| Formula | Space group | Theory | Result | measured |
|---|---|---|---|---|
| In1 Pd1 | Pm-3m, No. 221 | r²SCAN | formation energy -0.56 eV/atom | formation enthalpy -122.8 kJ/mol (powder, 320 K, liquid-tin solution calorimetry) |
| bixbyite-type aluminum oxide | - | HSE | computed smallest direct gap 7.35 eV | Al2O3 (α, R-3c): band gap 8.8 eV (300 K) |